Computed values

According to HSE06, cubic SrTiO₃ (under uniaxial strain of +2% in the [001] direction) has a computed smallest direct gap of 3.600 eV. Experimentally, unstrained SrTiO3 (perovskite, Pm-3m) has a smallest direct gap of 3.75 eV (ellipsometry).
At the PBE level, cubic SiC₇ (space group P-43m, cubic) (+2% (001) biaxial strain) shows a total energy per atom referenced to zero strain of 13.04 meV/atom and an average in-plane normal stress (+ tensile, − compressive) of 14.84 GPa.
At the PBE level, orthorhombic PbZrO₃ (space group Amm2, orthorhombic) (+1.12% [001]/[010] shear strain) shows an average nearest-neighbor distance ⟨dNN⟩ of 2.112 Å, a minimum first-shell coordination distance d_min of Pb of 2.382 Å and a longest center-to-vertex distance in the Pb coordination polyhedron of 2.686 Å.
According to Stillinger-Weber (force field), orthorhombic ordered Cd₀.₄Hg₀.₄Zn₀.₂Se (space group Imm2, orthorhombic) has a lowest zone-center optical phonon frequency (negative if imaginary) of 40.04 cm^-1.
At the SevenNet-l3i5 (machine-learned potential) level, orthorhombic HfZr₂VN₄ (space group Pmm2, orthorhombic) shows a lowest zone-center optical phonon frequency (negative if imaginary) of 104.2 cm^-1.
At the PET-OMat-S (machine-learned potential) level, monoclinic ordered Hf₀.₄Ti₀.₆N (space group C2/m, monoclinic) (+2.25% strain along the [001] axis, no transverse cell relaxation) shows a total energy per atom referenced to zero strain of 6.671 meV/atom and an applied uniaxial stress (σ > 0 for tension) of 8.803 GPa.
At the PBEsol level, α-GeTe shows a computed smallest direct gap of 0.737 eV.
According to PBEsol, Pt3PO4F3 (space group R3) (remark: doubtful: it includes the strain energy of another functional's geometry) has a formation energy per atom of -0.85 eV/atom.
According to SevenNet-0 (machine-learned potential), orthorhombic YLiTi₂O₆ (space group Pmn2₁, orthorhombic) has a GH of 57.07 GPa, an aggregate Young's modulus Y (VRH) of 148.9 GPa, an isotropic Poisson ratio (VRH) of 0.304, a polycrystalline longitudinal sound velocity of 6.876 km s⁻¹, an aggregate shear-wave velocity VS of 3.647 km s⁻¹ and a ΘD (elastic) of 543.5 K.
According to GFN1-xTB (tight binding), orthorhombic ordered W₀.₂₅Mo₀.₇₅Se₂ (space group Imm2, orthorhombic) (ε_biax = +1.6% in the (010) plane, all other strains zero) has a computed smallest direct gap of 1.189 eV.
According to PBEsol+D3(BJ), In5AlP6 (space group P3m1) (remark: without LO-TO splitting) has an ω_max(Γ) of 442 cm^-1.
According to LDA, ZrMoSiGe (space group Pmmm) (at 12 GPa) has a mean density of states in a window of roughly ±0.2 eV centred on EF of 0.536 states/eV per atom and a mean Fermi speed of 5.610 10⁵ m/s.
At the PET-OMat-S (machine-learned potential) level, orthorhombic ordered Zr₀.₅Ti₀.₅Ge (space group Amm2, orthorhombic) (under uniaxial strain of -0.75% in the [100] direction) shows a V/N of 17.8 Å3/atom.
At the PET-OMat-S (machine-learned potential) level, trigonal Ti₂VCN₂ (space group P-3m1, trigonal) shows a lowest zone-center optical phonon frequency (negative if imaginary) of 151.8 cm^-1.
At the PBEsol level, cubic InBTeF₄ (space group F-43m, cubic) shows a mean density of states in a window of roughly ±0.2 eV centred on EF of 0.079 states/eV per atom.
According to PBE, orthorhombic Hf₃Ti₄N₇ (space group Immm, orthorhombic) has a V/N of 10.6 Å3/atom.
At the PBEsol level, Ti4Al2CN (space group P-3m1) (-3.6% biaxial strain in the (10-10) plane) shows a V/N of 12.6 Å3/atom.
According to HSE06@PBE, a two-dimensional (2D) nanosheet of ordered MoSe₁.₇₅S₀.₂₅ has a computed smallest direct gap of 2.050 eV.
At the PBE level, tetragonal CuIn (space group P4/mmm, tetragonal) shows a mean density of states in a window of roughly ±0.2 eV centred on EF of 0.364 states/eV per atom.
At the LDA level, trigonal YScAlN₃ (space group P3m1, trigonal) (using the YScGaN₃ cell parameters) shows a computed E_gap of 0.35 eV.
According to HSE06@PBE, rhombohedral Mg₂LaTaO₆ (space group R-3, rhombohedral) (ε_biax = +2% in the (0001) plane, all other strains zero) has a computed smallest direct gap of 5.888 eV.
According to PBE, hexagonal LaHg₂ (space group P6/mmm, hexagonal) (-2% (0001) biaxial strain) has a mean density of states in a window of roughly ±0.2 eV centred on EF of 0.841 states/eV per atom, a mean Fermi speed of 4.520 10⁵ m/s, a total energy per atom referenced to zero strain of 8.183 meV/atom and an average in-plane normal stress (+ tensile, − compressive) of -2.450 GPa.
At the r²SCAN level, trigonal Pb₂CGe (space group P3m1, trigonal) shows a mean density of states in a window of roughly ±0.2 eV centred on EF of 0.280 states/eV per atom.
According to PET-MAD-S 1.6 (machine-learned potential), orthorhombic K₂YTe₂F (space group Cmmm, orthorhombic) has a formation energy per atom of -1.94 eV/atom.